Computed values

We ran r²SCAN on LiCrGe2O6 (C2/c) and found that its cell volume per atom is 10.6 Å³ per atom. Experiment gives LiCrGe2O6 (P21/c) a volume of 10.79 Å³/atom (295 K, diffraction).

We ran r²SCAN on CdCl2-type Cl2Ni (R-3m, rhombohedral) and found that its ΔEf is -1.07 eV per atom. Experimentally, it has a formation enthalpy of -305 kJ/mol (trigonal, 298 K).

When H6MgNi11 (P31m, trigonal) is calculated with GGA-PBE, the magnetization M is 0.00 μB per atom.

We ran r²SCAN on BaRh2Zn2B (P4/mmm) and found that its cell volume per atom is 17.8 Å³ per atom.

We ran HSE on Fe2LiO3 (P-1, triclinic) and found that its largest atom-resolved magnetic moment is 3.75 Bohr magnetons and its magnetisation μ0M is 0.00 T.

We ran r2SCAN+rVV10 on Eu2F2Se (P-3m1, trigonal) and found that its computed smallest direct gap is 0.41 eV.

We ran GGA-PBE on Cs2PrSbSe (C2/m) and found that its ΔEf is -1.01 eV per atom.

When Cr4MnS8V (Pm, monoclinic) is calculated with r²SCAN, the ρ is 3.96 g/cc, the decomposition energy (negative if stable) is 52 meV atom⁻¹, the E_coh per atom is 4.33 eV per atom and the electronic DOS g(EF) is 0.27 per eV per atom.

When Ac2AgKSe4 (R-3m, rhombohedral) is calculated with r²SCAN, the cell volume per atom is 31.6 Å³ per atom.

We ran r²SCAN on H6Na2Pd (P42/mnm, tetragonal) and found that its cell volume per atom is 11.8 Å³ per atom.

We ran GGA-PBE on vacancy-ordered double perovskite Cs2HfI6 and found that its cell volume per atom is 48.1 Å³ per atom. As measured, it has a volume of 43.46 Å³/atom (diffraction).

We ran r2SCAN+D4 on BF7OTe (P-1, triclinic) and found that its cell volume per atom is 13.7 Å³ per atom.

When La2Ga2VO7F (P4bm) is calculated with r2SCAN+U, the ρ is 5.16 g/cc.

When BiFTe (P63mc, hexagonal) is calculated with DD-r2SCANH with spin-orbit coupling, the computed band gap is 0.97 eV.

When Li3MnTaO5 (P-1) is calculated with r2SCAN+U, the cell volume per atom is 9.8 Å³ per atom.

When AsKMg (P4/nmm, tetragonal) is calculated with r²SCAN, the ΔEf is -0.85 eV per atom.